{"compound": "CaAl4O7", "space_group": "C2/c", "method": "r²SCAN0", "volume [Å³/atom]": 12.2, "measured": "volume 12.40 Å³/atom (diffraction)"}
{"compound": "Rh3Ti4", "space_group": "I4/mmm, tetragonal", "method": "r²SCAN", "bulk modulus [GPa]": 187}
{"compound": "VN", "space_group": "Fm-3m", "method": "GGA-PBEsol", "volume [Å³/atom]": 8.4, "measured": "volume 8.82 Å³/atom (293 K, diffraction)"}
{"compound": "YSAG (yttrium scandium aluminium garnet)", "method": "r²SCAN+rVV10", "energy of formation [eV/atom]": -3.76}
{"compound": "K2BeO2", "space_group": "P21/c", "method": "r²SCAN, without spin-orbit coupling, over all directions", "mean electron mass [m_e]": 0.48}
{"compound": "SrPtZn", "space_group": "Pnma", "method": "G0W0 from r²SCAN", "lifetime of electrons at 2 eV by G0W0 [fs]": 4.9, "inelastic mean free path of electrons at 2 eV by G0W0 [nm]": 2.6, "inelastic mean free path of electrons at 5 eV by G0W0 [nm]": 0.7, "lifetime of holes at 2 eV by G0W0 [fs]": 12.8, "inelastic mean free path of holes at 2 eV by G0W0 [nm]": 3.2}
{"compound": "BLiS3", "space_group": "P21/c, monoclinic", "method": "Meep, on r²SCAN+rVV10 with the gap of HSE06", "efficiency of a flat lens's zone at 532 nm [%]": 41.2}
{"compound": "AsInSeZn", "space_group": "Pmn21, orthorhombic", "system": "temperature: 300", "method": "HSE", "lattice thermal conductivity along c at 300 K by the Boltzmann equation in HSE06 [W/(m K)]": 9.58}
{"compound": "cubic tripotassium hexafluoroaluminate", "method": "r²SCAN+rVV10", "density [g/cm³]": 2.81, "energy above competing phases [meV/atom]": 21, "cohesive energy [eV/atom]": 4.63}
{"compound": "stannite-type CdCu2SiTe4", "method": "r²SCAN, on the structure from r²SCANh", "electronic permittivity in r2SCAN": 10.61}
{"compound": "AgInS4Zn2", "space_group": "I-4, tetragonal", "method": "r²SCAN+rVV10", "energy of formation [eV/atom]": -0.75}
{"compound": "wurtzite-stannite copper zinc tin sulphide", "method": "r²SCAN", "density [g/cm³]": 4.60, "energy above competing phases [meV/atom]": 10, "cohesive energy [eV/atom]": 3.61, "measured": "Cu2ZnSnS4 (kesterite, I-4): density 4.564 g/cm³ (300 K, X-ray)"}
{"compound": "AsCdPSn", "space_group": "Cc, monoclinic", "method": "HSE", "calculated least direct gap [eV]": 0.67}
{"compound": "rhombohedral BiFeO3", "space_group": "R3c", "method": "r²SCAN+U, with HSE06's ε∞", "highest vibration at Γ, with the longitudinal shift [cm⁻¹]": 654}
{"compound": "Sm2TeTl", "space_group": "Fm-3m, cubic", "system": "(110) surface", "method": "r²SCAN", "surface energy [J/m2]": 0.54}
{"compound": "Li6MgSr2", "space_group": "P-3m1, trigonal", "method": "r²SCAN", "root-mean-square Fermi velocity [10⁵ m/s]": 5.01, "plasma frequency along a [eV]": 3.52, "plasma frequency along b [eV]": 3.52, "plasma frequency along c [eV]": 3.78}
{"compound": "CsGaS2-mC16", "method": "Boltzmann equation in r²SCAN", "share of the lattice thermal conductivity that is tunnelling between modes at 300 K by the Boltzmann equation in r2SCAN [%]": 6.47, "ratio of the best direction's lattice thermal conductivity to the worst's at 300 K by the Boltzmann equation in r2SCAN": 7.65, "lattice thermal conductivity in r2SCAN at 300 K in the worst direction [W/(m K)]": 0.465, "mean width of the phonons, as a share of their frequency, at 300 K by the Boltzmann equation in r2SCAN [%]": 4.63, "mean lattice thermal conductivity at 300 K by the Boltzmann equation in r2SCAN [W/(m K)]": 1.50}
{"compound": "Ti3O3N2", "space_group": "Cmcm", "method": "HSE", "calculated least direct gap [eV]": 2.85}
{"compound": "Zr2AlSi2", "space_group": "P4/mbm", "method": "r²SCAN", "spin polarisation of the current, negative for the minority spin [%]": 0.00, "lowest plasma frequency of any direction [eV]": 3.28, "highest plasma frequency of any direction [eV]": 4.00, "resistivity times mean free path [10⁻¹⁶ Ω m²]": 14.4, "resistivity times mean free path, along the best axis [10⁻¹⁶ Ω m²]": 12.8, "resistivity times mean free path, along the worst axis [10⁻¹⁶ Ω m²]": 19.4}
{"compound": "Bi4InTe7", "space_group": "P-3m1, trigonal", "method": "r²SCAN+rVV10, with independent particles", "film's extinction coefficient k at 193 nm": 1.15, "film's refractive index n at 193 nm": 1.32}
{"compound": "Ga4GeSb2Te", "space_group": "I-42m, tetragonal", "system": "temperature: 300, mass of: Te, mass: 79.0", "method": "Boltzmann equation in r²SCAN+rVV10, with Te's mass set to 79", "share of the lattice thermal conductivity that is tunnelling between modes at 300 K by the Boltzmann equation in r2SCAN, with one element's mass changed [%]": 0.75, "share of the heat-carrying phonons' scattering that is by four-phonon collisions at 300 K by the Boltzmann equation in r2SCAN, with one element's mass changed [%]": 11.1, "free path beyond which half of the heat is carried at 300 K by the Boltzmann equation in r2SCAN, with one element's mass changed [nm]": 132.3, "lattice thermal conductivity along a at 300 K by the Boltzmann equation in r2SCAN, with one element's mass changed [W/(m K)]": 13.52, "lattice thermal conductivity along b at 300 K by the Boltzmann equation in r2SCAN, with one element's mass changed [W/(m K)]": 13.52, "lattice thermal conductivity along c at 300 K by the Boltzmann equation in r2SCAN, with one element's mass changed [W/(m K)]": 12.08}
{"compound": "Ni7O8", "space_group": "Fm-3m, cubic", "method": "r²SCAN+U", "volume [Å³/atom]": 9.5}
{"compound": "dolomite-type B2MgO6Sn", "method": "strained cells' levels (r²SCAN, without spin-orbit coupling)", "electrons' deformation potential [eV]": 7.2}
{"compound": "Li2O4Rb2Si", "space_group": "P-1, triclinic", "method": "r²SCAN", "energy of formation [eV/atom]": -2.39}
{"compound": "AlHf4N3", "space_group": "P63/mmc, hexagonal", "method": "Meep, on r²SCAN", "wire-grid extinction ratio at 248 nm [dB]": 19.8, "wire-grid transmittance at 248 nm [%]": 46}
{"compound": "BaPdSi", "space_group": "P213, cubic", "method": "GGA-PBEsol", "volume [Å³/atom]": 24.3}
{"compound": "O5Sc2Ti", "space_group": "Amm2, orthorhombic", "method": "DD-r²SCANH", "excess of the least direct gap over the band gap by DD-r2SCANH [eV]": 0.02}
{"compound": "rock-salt yttrium(III) nitride", "space_group": "Fm-3m, cubic", "method": "r²SCAN", "share of the positive part of the expansion at 300 K that modes with a negative Grüneisen parameter cancel, by r2SCAN [%]": 0.00, "mean linear thermal expansion at 300 K in the full quasi-harmonic approximation by r2SCAN [10⁻⁶/K]": 8.8, "thermal pressure coefficient from 300 to 1000 K by r2SCAN [MPa/K]": 4.70}
{"compound": "Se3Zr2", "space_group": "R-3, rhombohedral", "system": "(2-1-16) surface", "method": "r²SCAN", "work function [eV]": 3.90}
{"compound": "Cu3STaTe3", "space_group": "R3m, rhombohedral", "method": "HSEsol", "static permittivity": 7.5}
{"compound": "ordered TbSe0.5S0.5", "space_group": "I41/amd, tetragonal", "method": "r²SCAN", "density [g/cm³]": 7.87, "energy above competing phases [meV/atom]": 31, "states at Fermi level [per eV per atom]": 0.42}
{"compound": "In3S4", "space_group": "P-43m, cubic", "method": "r²SCAN+rVV10", "density [g/cm³]": 4.14, "energy above competing phases [meV/atom]": 157, "cohesive energy [eV/atom]": 3.49, "states at Fermi level [per eV per atom]": 0.33}